Simulation summary

W3HfCl10 in C2/m, No. 12 | HSE06 | theoretical minimum direct band gap: 4.03 eV
GaLiCs2As2 in Ibam, No. 72 | HSE06+D3 | theoretical minimum direct band gap: 1.79 eV | theoretical E_gap with SO coupling: 1.63 eV | density: 5.06 g/cm³ | energy relative to the most stable decomposition products: -55 meV per atom
K2NiF4-type Ca2GeO4 in I4/mmm | HSE06 | theoretical minimum direct band gap: 5.61 eV | theoretical E_gap with SO coupling: 5.09 eV
YNdN2 in Pna2_1, No. 33 | HSE06 (remark: 4f levels left out) | theoretical minimum direct band gap: 2.05 eV | theoretical E_gap with SO coupling: 1.95 eV
AlGaO3 in P2/c, No. 13 | PBE0 | theoretical minimum direct band gap: 6.94 eV | density: 5.31 g/cm³ | energy relative to the most stable decomposition products: 27 meV per atom [measured: AlGaO3 (alloy, R-3c): band gap = 6.45 eV (film, XPS energy-loss onset)]
Lu4Sr3O9 in R3, No. 146 | HSE06 | theoretical minimum direct band gap: 4.74 eV
Cd4Te2SeS in R3m, No. 160 | HSE06 | theoretical minimum direct band gap: 0.97 eV | theoretical E_gap with SO coupling: 0.68 eV
Be2Cd5O7 in C2, No. 5 | HSE06 | theoretical minimum direct band gap: 1.91 eV
Nb2Sr5O10 in Pc, No. 7 | HSE06 | theoretical minimum direct band gap: 4.13 eV
CuCs2SbO4 in P2_1/m, No. 11 | HSE06 | theoretical minimum direct band gap: 3.02 eV | theoretical E_gap with SO coupling: 3.01 eV
Cs4Ge4Ta2O15 in R-3m, No. 166 | HSE06 | theoretical minimum direct band gap: 4.85 eV
Dy2O2CN2 in P-3m1, No. 164 | HSE06 (remark: 4f levels left out) | theoretical minimum direct band gap: 5.18 eV
Cu2HfCl6 in R-3 | HSE06+D3 | theoretical minimum direct band gap: 3.71 eV | theoretical E_gap with SO coupling: 3.48 eV | density: 4.27 g/cm³ | energy relative to the most stable decomposition products: 3 meV per atom
AlInP2 in Pmc2_1, No. 26 | HSE06 | theoretical minimum direct band gap: 2.42 eV | theoretical E_gap with SO coupling: 2.18 eV [measured: Al0.5In0.5P (alloy, F-43m): smallest direct gap = 2.61 eV (film, 6e+17 carriers per cm³, p-type cladding layer in laser structure, photoreflectance); In0.5Al0.5P (zincblende random alloy, F-43m): smallest direct gap = 2.6 eV (film, low-temperature optical absorption)]
WCu2Te4 in P-42_1c, No. 114 | HSE06 | theoretical minimum direct band gap: 1.10 eV
In4Li3N4 in R3m, No. 160 | HSE06 | theoretical minimum direct band gap: 1.15 eV
C-type lutetium(III) oxide | HSE06 | theoretical minimum direct band gap: 5.36 eV | theoretical E_gap with SO coupling: 5.32 eV [measured: band gap = 5.5 eV, band gap = 5.8 eV (cubic)]
AgGaCl4 in P-42c | HSE06 | theoretical minimum direct band gap: 4.78 eV | density: 2.69 g/cm³ | energy relative to the most stable decomposition products: -53 meV per atom
ZnHfN2 in R32 | r2SCAN | theoretical minimum direct band gap: 1.49 eV
strontium nitride fluoride (Sr2NF) in R-3m, No. 166 | HSE06 | theoretical minimum direct band gap: 2.77 eV | theoretical E_gap with SO coupling: 2.65 eV
NbTaK2O6 in Pm, No. 6, NSP calculation | HSE06 | theoretical minimum direct band gap: 3.75 eV | density: 5.81 g/cm³
strontium chromate(VI) (SrCrO4) in Ia-3d, No. 230 | HSE06 | theoretical minimum direct band gap: 4.12 eV
Sn2PbCaO6 in Pmc2_1, No. 26 | HSE06 | theoretical minimum direct band gap: 3.70 eV | theoretical E_gap with SO coupling: 3.12 eV | density: 7.46 g/cm³ | energy relative to the most stable decomposition products: 59 meV per atom
Ta2Zn4O9 in Pbcn, No. 60 | HSE06 | theoretical minimum direct band gap: 5.19 eV